When As₅In₆P (P3m1, no. 156) is calculated with MACE-MPA-0 (machine-learned potential), the G_VRH is 21.68 GPa, the Young's modulus E in the Hill approximation is 57.52 GPa, the c11 is 90.88 GPa, the c12 is 40.54 GPa, the c13 is 34.06 GPa and the c33 is 97.71 GPa.
When Co₃GeLi₄ (R32, no. 155) is calculated with PBE, the formation energy from the elements is 0.07 eV atom⁻¹.
We ran B3PW91 on wurtzite InP (P63mc) (+4.5% shear strain between [11-20] and [1-100]) and found that its computed smallest valence-to-conduction band gap at the same k-point is 1.343 eV. Measurements on InP (P63mc) find a band gap of 1.42 eV (nanostructure, 300 K, photoluminescence).
We ran PET-OMat-S (machine-learned potential) on MnNi₆Pt (Fm-3m, no. 225) and found that its incompressibility is 199 GPa.
When La₃Tl (Pm-3m, no. 221) (+0.5% biaxial strain in the (001) plane) is calculated with PET-MAD-S 1.6 (machine-learned potential), the energy relative to the unstrained structure is -0.045 meV atom⁻¹ and the average in-plane stress (tensile positive) is 0.038 GPa.
When AgLiO (P4/mmm) (at 2.5 GPa) is calculated with PET-OMAD-S (machine-learned potential), the frequency of the lowest Γ-point optical mode (negative values denote imaginary frequencies) is 88.53 cm^-1.
When a sheet of TaInPCl (-1.5% biaxial strain in its plane) is calculated with PBE, the mean nearest-neighbour distance is 2.528 Å, the distance between the outermost atomic planes is 5.966 Å, the min. P–1NN distance is 2.454 Å and the longest P–neighbour distance in the first coordination sphere is 2.637 Å.
We ran PBE on BrCl₃Na₄ (I4/mmm, no. 139) (-0.75% biaxial strain in the (100) plane) and found that its energy relative to the unstrained structure is 0.710 meV atom⁻¹ and its average in-plane stress (tensile positive) is -0.413 GPa.
We ran PBEsol on AgCu₂Ni (R-3m, no. 166) and found that its free-carrier plasma energy in the c direction is 5.975 eV, its bulk resistivity × MFP, directional mean is 8.071 10⁻¹⁶ Ω m², its basal-plane resistivity scaling figure of merit (ρ0λ) is 7.266 10⁻¹⁶ Ω m² and its out-of-plane (c-axis) ρλ product is 10.37 10⁻¹⁶ Ω m².
When Al₂In₆N₇Sb (Cm, no. 8) is calculated with PBE, the V/N is 16.5 Å^3/atom.
When AlAsInP (Pmm2, no. 25) is calculated with GW (G0W0 from LDA) (remark: doubtful: the k-points may have missed a band edge, or a crossing of bands), the computed Eg is 1.52 eV.
When CoRuSi₂ (Pmm2, no. 25) (on the lattice of CoNiSi2) is calculated with PBEsol, the net spin moment is 0.12 μB/atom.
When Al₂AuInP₄ (Pmm2, no. 25) (-0.8% uniaxial strain along [010]) is calculated with PBE, the electronic DOS in a window of about ±0.2 eV centered on the Fermi energy is 0.325 states/eV per atom.
We ran HSE06 on CdO₂Zn (P-4m2, no. 115) and found that its computed smallest valence-to-conduction band gap at the same k-point is 1.451 eV.
When CoFe (R-3m, no. 166) is calculated with MACE-MPA-0 (machine-learned potential), the V/N is 11.6 Å^3/atom. In experiments on CoFe (Pm-3m), the volume is 11.66 Å³/atom (diffraction).
When BSb (P63/mmc) is calculated with LDA, the frequency of the lowest Γ-point optical mode (negative values denote imaginary frequencies) is -83.73 cm^-1.
We ran PBE on As₂OSi₂ (Cmc2₁, no. 36) and found that its computed smallest valence-to-conduction band gap at the same k-point is 1.260 eV.
When NaSr3BiO6 (R-3c) (+1.2% uniaxial strain along [1-100]) is calculated with PBE0@PBE, the computed smallest valence-to-conduction band gap at the same k-point is 4.170 eV.
When AlAs₂In₃P₂ (Cm, no. 8) (+2% biaxial strain in the (001) plane) is calculated with PBEsol, the conduction-band effective mass is 0.04 m0.
We ran r2SCAN on a 2D slab of GeSb₂Te₄ (on the lattice of SnSb2Te4) and found that its ionization potential (IP) is 5.06 eV.
We ran PBE+SOC on Co₄HfNbSi₄ (Cmmm, no. 65) (+2.4% biaxial strain in the (010) plane, other dimensions held) and found that its electronic DOS in a window of about ±0.2 eV centered on the Fermi energy is 0.615 states/eV per atom.
We ran PET-MAD-S 1.6 (machine-learned potential) on CHfNbSi (R3m, no. 160) and found that its formation energy from the elements is -0.67 eV atom⁻¹.
We ran PET-OMat-S (machine-learned potential) on LiPSe₂ (P4/mmm, no. 123) and found that its Debye temperature ΘD from the average sound velocity is 320.1 K.
We ran PBEsol on Al₄CuRu (P4/mmm, no. 123) (-0.75% biaxial strain in the (110) plane) and found that its εzz (z normal to the (110) plane) is 0.784 %.